Computed values

compound; symmetry; system; functional; theoretical band gap [eV]; measured
dittmarite-type KH2NiPO5; -; -; PBEsol+DMFT; 6.13; -
FeGe2; I4/mcm; (100) surface, 5.8 Å film; HSE06 hybrid DFT; 0.00; bulk FeGe2 (I4/mcm): band gap 0 eV (metallic, no gap)
Hf2TaNbGe2; Immm; (100) surface, 5.7 Å film; HSE06 hybrid DFT; 0.00; -
Mo4Co3NiGe4; Pm; -; r2SCAN meta-GGA; 0.00; -
SnS; P4/nmm; (100) surface, 10.4 Å film; DFT-LDA; 0.45; bulk SnS (orthorhombic (GeS-type, Pnma)): band gap 1.16 eV (single crystal, 20 K, x-polarised optical absorption)
Nb2Co3Cu intermetallic; #40; -; HSE06 hybrid DFT; 0.00; -
FeBi2F8; C2/m; -; HSE06 hybrid DFT; 3.15; -
CaRh2GaSi (calcium rhodium gallium silicide); #129; (100) surface plane, 6.2 Å thick film; HSE06 hybrid DFT; 0.00; -